Within GW (G0W0 from HSE06), Mg3STe2 (space group Imm2, No. 44) is found to have a computed minimum vertical band gap of 3.795 eV.
Within DD-PBE0+SOC, KNaCa2Br6 (space group R3) is found to have a computed minimum vertical band gap of 7.143 eV.
Cd3Mg3S2Se4 (space group P3m1) was studied in DFT-HSE06, where its computed minimum vertical band gap equals 2.289 eV.
BeHgS2 (space group Pmc2_1, No. 26) was studied in DFT (LDA), where its computed minimum vertical band gap equals 1.020 eV.
Within B1WC, RbMgBi (space group P4/nmm, No. 129) is found to have a computed minimum vertical band gap of 1.180 eV.
InGaBAlP4 (space group Pm) (-2.4% uniaxial strain along [001]) was studied in DFT-PBEsol, where its computed minimum vertical band gap equals 0.527 eV.
TeSbI (space group P3m1, No. 156) was studied in DFT (LDA), where its computed minimum vertical band gap equals 0.753 eV.
AlClBrI (space group P2_1/m, No. 11) was studied in HSE06+D3, where its computed minimum vertical band gap equals 4.767 eV.
Ca2V2O7 (space group P-1) (-1.5% uniaxial strain along [010]) was studied in DFT-HSE06, where its computed minimum vertical band gap equals 4.593 eV. Experimentally, unstrained Ca2V2O7 (P-1) has a band gap of 2.67 eV (powder, UV-visible absorption edge).
PbB2SnO6 (space group R-3, No. 148) was studied in DD-r2SCANH, where its computed minimum vertical band gap equals 6.856 eV.
Within sX-LDA, Cs2RbI3 (space group P-3m1, No. 164) (lattice fixed to that of Cs2RbBr3) is found to have a computed minimum vertical band gap of 4.627 eV.
TiRuAl2 (space group F-43m, No. 216) was studied in rSCAN, where its computed minimum vertical band gap equals 0.607 eV.
Te4Sb3AsCl4 (space group Cm, No. 8) was studied in SCAN+rVV10, where its computed minimum vertical band gap equals 0.772 eV.
barium orthosilicate (Ba2SiO4) (space group I4/mmm, No. 139) was studied in DFT (LDA), where its computed minimum vertical band gap equals 3.152 eV.
Hf2SnSSe5 (space group P3m1, No. 156) was studied in HSE06+D3(BJ), where its computed minimum vertical band gap equals 1.697 eV and its hole effective mass (harmonic mean over directions) equals 0.290 m₀.
Within DFT-HSE06, AlB3N4 (space group P-4m2) (at 6 GPa) is found to have a computed minimum vertical band gap of 4.919 eV.